DFT results

* beryllium lead tin phosphide (Be2PbSnP4) (No. 82): r2SCANh theoretical minimum direct band gap 1.24 eV, ρ_calc 4.80 g/cm^3, decomposition energy ΔEd (compound minus competing phases) 104 meV/atom
* Ba12SrAu7 intermetallic (No. 148), (11-20) face: r2SCAN surface energy per unit area 0.38 J/m²
* Pd (No. 225): r2SCAN V/N 15.0 Å^3/atom; vs experiment: volume 14.75 Å³/atom (diffraction)
* holmium indium oxide (HoInO3) (No. 185), (11-20) face: r2SCAN surface energy per unit area 1.04 J/m²